cubic perovskite CsPbCl3 (-2% (001) biaxial strain) was studied in PBEsol, where its crystallographic density Dx equals 4.361 g/cm^3, its average nearest-neighbor distance equals 2.988 Å, its shortest Cs–neighbor distance in the first coordination shell equals 3.884 Å, its longest center-to-vertex distance in the Cs coordination polyhedron equals 3.935 Å and its εzz (z normal to the (001) plane) equals 0.568 %. Experiment gives unstrained CsPbCl3 (cubic perovskite, Pm-3m) a density of 4.168 g/cm³ (323 K, X-ray).
ZrNbNi12Sb2 [I4/mmm] was studied in PBEsol, where its incompressibility equals 199 GPa.
Within PET-OMat-S (machine-learned potential), MgZn3Se4 [P-4m2] is found to have a formation energy from the elements of -0.84 eV/atom.
B-type Y2O3 was studied in evGW0@PBEsol, where its calculated electronic band gap equals 5.95 eV. Experimentally, Y2O3 (cubic, Ia-3) has a band gap of 5.6 eV.
Within M06-SX, Ba3Mg4Zn2Sb6 [P31m] is found to have a calculated direct band gap of 1.296 eV.
Within WC, rock-salt YN (-1% (111) biaxial strain) is found to have an atomic volume of 14.1 Å³ per atom. When unstrained YN (Fm-3m) is measured, the volume is 14.50 Å³/atom (diffraction).
Within WC, ZrTiNi2Si2 [P-4m2] (in the unit cell of ZrTiPt2Si2) (remark: doubtful) is found to have an effective mass of electrons of 0.83 m_0.
gray As [R-3m] (at 2 GPa) was studied in rVV10, where its near-Fermi-level density of states (DOS, window half-width ≈ 0.2 eV) equals 0.087 states/eV per atom.
Within HSE06, BaCu2TiS4 [I222] (at p = 4.5 GPa) is found to have a longest center-to-vertex distance in the S coordination polyhedron of 2.245 Å and a volumetric strain of -10.31 %.
Ba3PSb [Pmmn] was studied in PBEsol, where its threshold energy for strong absorption (10 per micrometer) equals 1.469 eV, its R at 589 nm equals 40.22 %, its refractive index at a wavelength of 589 nm equals 3.493, its extinction coefficient κ (λ = 589 nm) equals 1.785, its refractive index at a wavelength of 193 nm equals 0.970 and its extinction coefficient κ (λ = 193 nm) equals 1.693.
VFeGaC [P-3m1] was studied in PBEsol, where its net magnetic moment μ equals 0.34 Bohr magnetons per atom.
TiRh3 [Pm-3m] (+3.6% biaxial strain in the (110) plane, other dimensions held) was studied in PBEsol (remark: doubtful: the k-mesh, or the interpolation on it, may be too coarse), where its near-Fermi-level density of states (DOS, window half-width ≈ 0.2 eV) equals 1.041 states/eV per atom.
Within PBEsol, Pb2SnSeTe2 [Immm] is found to have a formation energy from the elements of -0.38 eV/atom.
Within PBEsol, IrRh3Al12 [Imm2] is found to have a formation energy from the elements of -0.64 eV/atom.
Within r2SCAN+D3(BJ), montroydite (HgO) [Pnma] (-2.4% biaxial strain in the (010) plane, other dimensions held) is found to have a strain energy of 11.21 meV per atom and a mean in-plane stress σ∥ (positive = tensile) of -4.676 GPa.
Sr2Zn3Al5 [P-4m2] (-3% (110) biaxial strain) was studied in PBEsol (remark: doubtful), where its near-Fermi-level density of states (DOS, window half-width ≈ 0.2 eV) equals 0.341 states/eV per atom.
Within r²SCAN, Nb3Ru [Pm-3n] (+1% uniaxial deformation along [111]) is found to have a lattice parameter a of 5.146 Å, a crystallographic density Dx of 9.258 g/cm^3, an average nearest-neighbor distance of 2.646 Å, a shortest Nb–neighbor distance in the first coordination shell of 2.573 Å, a longest center-to-vertex distance in the Nb coordination polyhedron of 3.173 Å and an average Poisson strain of -0.371 %.
Ti4N3O [Cmmm] was studied in HSE12s, where its calculated electronic band gap equals 0.00 eV.
Within PBEsol+SOC, Fe3CoPt2 [P2/m] is found to have a near-Fermi-level density of states (DOS, window half-width ≈ 0.2 eV) of 0.647 states/eV per atom, a maximum site-projected spin moment of 2.762 μ_B and a magnitude of the largest atomic orbital magnetic moment of 0.061 μ_B.
ZrNbCN [Pmma] (-0.5% biaxial strain in the (001) plane) was studied in r²SCAN, where its lattice parameter a equals 5.400 Å, its unit cell dimension b equals 3.116 Å, its c equals 5.508 Å, its crystallographic density Dx equals 7.530 g/cm^3, its average nearest-neighbor distance equals 2.242 Å and its shortest C–neighbor distance in the first coordination shell equals 2.243 Å.
Within HISS, RuPt6Ni [P4/mmm] is found to have a calculated electronic band gap of 0.00 eV.
Within r2SCAN+D3(BJ), Kr [Fm-3m] (at p = 6 GPa) is found to have a threshold energy for strong absorption (10 per micrometer) of 9.504 eV, a R at 589 nm of 5.864 %, a refractive index at a wavelength of 589 nm of 1.639, an extinction coefficient κ (λ = 589 nm) of 0.000, a refractive index at a wavelength of 193 nm of 1.781 and an extinction coefficient κ (λ = 193 nm) of 0.000. In experiments on Kr (solid, Fm-3m) at ambient pressure, the refractive index is 1.367 (at 589 nm, 67 K).
CuTePSe [R3m] (on the lattice of CuTeAsSe) was studied in HSE06, where its calculated electronic band gap equals 0.32 eV.
InGaAl3O8 [Cm] was studied in r²SCAN, where its atomic volume equals 10.3 Å³ per atom.
LiCd2GaTe4 [I-4] was studied in PBEsol, where its formation energy from the elements equals -0.47 eV/atom.
SrSO [Imm2] was studied in HSE06, where its calculated electronic band gap equals 2.76 eV.
B5PBi2Sb2 [I-4m2] was studied in N12, where its near-Fermi-level density of states (DOS, window half-width ≈ 0.2 eV) equals 0.038 states/eV per atom.
Ti2NbMn3 [P4/mmm] (-0.75% uniaxial deformation along [001]) was studied in LDA, where its atomic volume equals 12.7 Å³ per atom.
Within AM05, CsCl-type TiAu (at p = 7.5 GPa) (remark: doubtful) is found to have a net magnetic moment μ of 0.00 Bohr magnetons per atom.
Within r2SCANh, HfSn2S5Se [Cm] is found to have a calculated electronic band gap of 1.43 eV.
ZnZrF6 [P-31c] was studied in SevenNet-0 (machine-learned potential), where its incompressibility equals 26 GPa.
Within r²SCAN, Al4W2Mo3 [P-3m1] is found to have a crystallographic density Dx of 9.232 g/cm^3, an average nearest-neighbor distance of 2.607 Å, a lattice parameter a of 4.454 Å, a c of 7.993 Å and a ⟨dNN⟩ (Al site, 14-fold coordination) of 2.887 Å.